Calculated properties

HSE06 gives Sr4Ti3O10 (I4/mmm) a calculated band gap of 3.4 eV. Experiment gives Sr4Ti3O10 (I4/mmm) a band gap of 3.39 eV (film, 49.3 nm, in the basal plane, ellipsometry and reflectivity).

HSE06 predicts that PbBe3O4 (P-62c, hexagonal) has a magnetic moment of 0.0 μB/atom.

an estimate of Ce³⁺'s light (PBEsol ΔSCF and a learned potential's force constants, scaled to measurement) predicts that NaBa4Lu3H6O6 (P2_1/c, monoclinic) (site: Lu1) has an estimated energy of Ce³⁺'s 5d-4f emission of 1.04 eV.

r2SCAN predicts that Co4Rh5Zn (P4/mmm, tetragonal) has a shear modulus of 77 GPa and a Young's modulus of 205 GPa.

r2SCAN gives ScZr3C2 (P-3m1, trigonal) a shear modulus of 71 GPa and a Young's modulus of 177 GPa.

the study of doping limits (r2SCAN+rVV10, against HSE06's band edges) predicts that KNaSn2O3 (P2_13, cubic) has a n-type doping limit below the conduction-band bottom of 1.06 eV.

PBEsol gives YCoAl (Pnma, orthorhombic) a magnetic moment of 0.0 μB/atom.

r2SCAN+rVV10 gives the (112) facet of Ag2CdGeS4 (I-4, tetragonal) a surface energy of 0.7 J/m2.

r2SCAN predicts that V4S5 (C2/m, monoclinic) has a volume of 18 Å³/atom.

DD-RSH-CAM with spin-orbit coupling gives Zn4Ti3Ge3O16 (P1, triclinic) a calculated excess of the least direct gap over the band gap by DD-RSH-CAM of 0.00 eV.

r2SCAN+U gives LaMoO3 (Pnma) a calculated least direct gap of 3.00 eV.

SCAN predicts that Ag3TaTe4 (P-43m, cubic) has a magnetic moment of 0.0 μB/atom.

an optimally tuned hybrid (PBE-based) gives CuZn10GaS12 (P31m, trigonal) a tuned share of exact exchange at short range of 27.4 % and a spread of the Wannier function that it's tuned on of 0.68 Å².

PBE0 predicts that Y5AlTiSi5O21 (P1, triclinic) has a magnetic moment of 0.0 μB/atom.

r2SCAN gives Sc2NiIr (Fm-3m, cubic) a magnetic moment of 0.0 μB/atom.

r2SCAN predicts that the (110) surface of Ga19Sn5IrO40 (Cm) (remark: may be polar) has a surface energy of 1.4 J/m2.

r2SCAN predicts that Li3AlSb2 (I-42d, tetragonal) has a magnetic moment of 0.0 μB/atom.

HSEsol gives Mg13ZnGe14Sb27P (P1) a volume of 30 Å³/atom.

r2SCAN predicts that Al38VN39 (Cm, monoclinic) has a volume of 10 Å³/atom.

r2SCAN predicts that CuNi4Co4Ga3O16 (P-4m2, tetragonal) has a volume of 10 Å³/atom.

r2SCAN+U gives Cs8Fe8SnGe15O48 (P1) a largest atomic moment of 3.82 μB, a magnetisation of 0.00 T and a lead of parallel spins over the best other order of -5 meV per magnetic atom.

r2SCAN gives Ti2W2Pt2C3 (P-3m1, trigonal) a magnetic moment of 0.0 μB/atom.

r2SCAN+rVV10 predicts that the (010) facet of AcTaO4 (P2/c, monoclinic) has an ionization potential of 6.5 eV.

PBEsol gives SiO2 (silicon dioxide) (C2, monoclinic) (element: Si) (remark: with PBEsol standing in) a largest span of ²⁹Si's shielding of 27 ppm.